{"formula": "CuInSe₂", "sg": "R3m", "case": "+2% strain applied along the [11-20] axis", "measured": "unstrained CuInSe2 (I-42d): volume = 24.30 Å³/atom (293 K, diffraction)", "xc": "PET-OMat-S (machine-learned potential)", "V/N [Å³ per atom]": 25.5}
{"formula": "Sc₅In₂N₇", "sg": "Immm", "xc": "PBEsol", "longest Sc–neighbour distance in the first coordination sphere [Å]": 2.278}
{"formula": "rhombohedral Al₄C₃", "case": "(11-20) plane strained biaxially by +3.6%", "measured": "unstrained Al4C3 (R-3m): band gap = 2.0 eV (approximate value)", "xc": "r2SCAN", "calculated energy gap [eV]": 1.35}
{"formula": "cotunnite (PbCl₂)", "sg": "Pnma", "case": "(010) plane strained biaxially by +3.6%", "measured": "unstrained PbCl2 (orthorhombic, Pnma): band gap = 4.88 eV (298 K)", "xc": "HSE06@PBE", "remark": "doubtful: the k-points may have missed a band edge, or a crossing of bands", "calculated min. direct gap [eV]": 4.991}
{"formula": "K₆MnSe₄", "sg": "P6₃mc", "case": "spin polarisation off", "xc": "PBE", "remark": "doubtful: it includes the strain energy of another functional's geometry", "total energy relative to the ferromagnetically initialized calculation [meV per Mn atom]": 3180}
{"formula": "SiC", "sg": "P3m1", "case": "under 2 GPa", "measured": "SiC (α, P63mc) at ambient pressure: density = 3.2 g/cm³ (ceramic, sintered)", "xc": "rev-vdW-DF2", "cell parameter a [Å]": 2.783, "lattice constant c [Å]": 9.691, "D_calc [g/cm3]": 3.074, "mean distance to the closest neighbouring atom [Å]": 1.788, "smallest first-neighbour distance of silicon [Å]": 1.762, "longest Si–neighbour distance in the first coordination sphere [Å]": 1.975}
{"formula": "SiGeO₄", "sg": "Cmmm", "xc": "PBEsol", "V/N [Å³ per atom]": 8.8}
{"formula": "Cs₂TlBiBr₆", "sg": "Fm-3m", "case": "(001) plane strained biaxially by -1.6%", "xc": "PBE", "D_calc [g/cm3]": 4.471, "mean distance to the closest neighbouring atom [Å]": 3.156, "smallest first-neighbour distance of bromine [Å]": 2.854, "longest Br–neighbour distance in the first coordination sphere [Å]": 3.192, "ε⊥ (normal to the (001) plane) [%]": 0.468}
{"formula": "hexagonal Ge2Sb2Te5", "sg": "P-3m1", "case": "+3.6% shear strain between [0001] and [1-100]", "measured": "unstrained Ge2Sb2Te5 (hexagonal, P-3m1): optical gap = 0.5 eV", "xc": "GLLB-SC", "calculated energy gap [eV]": 0.48}
{"formula": "AlBNP", "sg": "P3m1", "case": "(0001) plane strained biaxially by -2%", "xc": "GW (G₀W₀@PBE)", "calculated min. direct gap [eV]": 2.272}
{"formula": "LiZn₂O₃", "sg": "C2/c", "case": "-2.4% strain applied along the [010] axis", "xc": "r2SCAN", "V/N [Å³ per atom]": 9.1}
{"formula": "MgZnO2", "sg": "R-3m", "case": "R-3m order with 25% unlike pairs", "xc": "PBE", "cell parameter a [Å]": 3.038, "lattice constant c [Å]": 29.72, "D_calc [g/cm3]": 5.106, "mean distance to the closest neighbouring atom [Å]": 2.137}
{"formula": "Y₄Sc₂InGaN₈", "sg": "Pm", "xc": "HSE06", "calculated energy gap [eV]": 1.75}
{"formula": "Mg2CdZnO4", "sg": "P3m1", "case": "+6.75% shear strain between [1-100] and [0001]", "xc": "PBEsol", "min. optical phonon freq. at Γ (imag. as negative) [1/cm]": 53.78}
{"formula": "HfN", "sg": "F-43m", "xc": "r2SCAN", "remark": "doubtful: it includes the strain energy of another functional's geometry", "energy difference ΔE vs. the rock salt (B1) structure [meV/atom]": 258.8}
{"formula": "rock-salt YS", "sg": "Fm-3m", "xc": "PBEsol", "ΔEf [eV per atom]": -2.17}
{"formula": "RbLiH₂", "sg": "P4/mmm", "xc": "PBE+SOC", "directional harmonic mean hole mass ⟨1/mh*⟩⁻¹ [m0]": 0.725}
{"formula": "TlGaPAs", "sg": "Pmm2", "case": "(001) plane strained biaxially by +1.5%", "xc": "PBEsol", "total energy per atom referenced to zero strain [meV/atom]": 2.841, "mean in-plane normal stress in the tension-positive convention [GPa]": 1.261}
{"formula": "Si2CGe", "sg": "Cm", "case": "+3% uniaxial strain along [100]", "xc": "r2SCAN", "calculated energy gap [eV]": 0.00}
{"formula": "PdSi", "sg": "I4/mcm", "measured": "PdSi (Pnma): volume = 14.51 Å³/atom (diffraction)", "xc": "PBEsol", "V/N [Å³ per atom]": 19.3}
{"formula": "Ge₃Si₁₁", "sg": "Imm2", "xc": "PBEsol", "directional harmonic mean hole mass ⟨1/mh*⟩⁻¹ [m0]": 0.195}
{"formula": "Sr3CaSe4", "sg": "Cmmm", "case": "-2.4% biaxial strain in the (001) plane", "xc": "PBE", "cell parameter a [Å]": 8.585, "length of lattice vector b [Å]": 12.14, "lattice constant c [Å]": 4.470, "D_calc [g/cm3]": 4.411, "mean distance to the closest neighbouring atom [Å]": 3.020, "smallest first-neighbour distance of selenium [Å]": 2.975}
{"formula": "WGeSi", "sg": "I4mm", "xc": "LAK", "average DOS within approximately ±0.2 eV of the Fermi level [states/eV per atom]": 0.091}
{"formula": "zinc blende HfC", "case": "+1.5% strain applied along the [001] axis", "xc": "PBEsol", "V/N [Å³ per atom]": 15.8}